Simulation summary

| crystal | space group | functional | theoretical band gap [eV] | measured |
|---|---|---|---|---|
| CoAgCl₃ | R3̄c, #167 | DFT (r2SCAN) | 1.5 | - |
| MoCuKS₄ | I4̄, #82 | an optimally tuned hybrid with spin-orbit coupling | 2.2 | - |
| Mg2HfZrN4 | Imma | hybrid DFT (HSE06) | 1.8 | - |
| ScLiO₂ | I4₁/amd, #141 | DFT (r2SCAN) | 4.5 | - |
| Na2PtSe2 | Cmc21 | DD-r²SCANH with spin-orbit coupling | 2.1 | - |
| AuCs₅Se₂ | Cm, #8 | hybrid DFT (HSE06) | 2.3 | - |
| Cs2AgPtCl5 | P4/mmm | hybrid DFT (HSE06) | 2.5 | - |
| LaGeCl₇ | P3̄, #147 | HSEsol | 6.0 | - |
| Cd(OH)Cl·4H₂O | P1, #1 | r²SCAN+rVV10 | 3.9 | - |
| MnCoS₂ | R3m, #160 | DFT (r2SCAN) | 1.1 | - |
| LiPbBrF2 | P4mm | hybrid DFT (HSE06) | 4.6 | - |
| Rb₂HfB₂O₆ | R3̄m, #166 | hybrid DFT (HSE06) | 5.8 | - |
| SnNa₂SeS₂ | Cc, #9 | hybrid DFT (HSE06) | 2.5 | - |
| LiMnO2 | P21/c | hybrid DFT (HSE06) | 3.1 | - |
| Na₂Ba₂B₁₀O₁₉H₂ | C2, #5 | an optimally tuned hybrid with spin-orbit coupling | 8.4 | - |
| Lu₂BaS₄ | Pnma, #62 | r²SCANh | 2.6 | - |
| AgTl₂SbSe₄ | I4̄2m, #121 | DD-r²SCANH with spin-orbit coupling | 1.1 | - |
| AgCuS | Cmcm | DD-r²SCANH with spin-orbit coupling | 0.9 | AgCuS (room-temperature orthorhombic (beta), Cmc21): band gap 1.25 eV (powder, 300 K, diffuse reflectance) |
| BeCN₂ | I4̄m2, #119 | DD-r²SCANH | 6.3 | - |
| AgI | P3m1, #156 | hybrid DFT (HSE06) | 1.9 | AgI (P63mc): band gap 2.8 eV |
| Be₂BC | R3̄m, #166 | DFT-PBE | 0.0 | - |
| NaSbS₂ | P2₁/c, #14 | r²SCAN+rVV10 | 1.5 | NaSbS2 (monoclinic, C2/c): band gap 1.73 eV (powder, 300 K, UV-Vis diffuse reflectance) |
| Cs2HgFeCl6 | Fm-3m | r²SCAN+rVV10 | 0.0 | - |
| chalcopyrite InCuSe₂ | - | HSE06+D3 | 0.9 | band gap 1.04 eV (298 K) |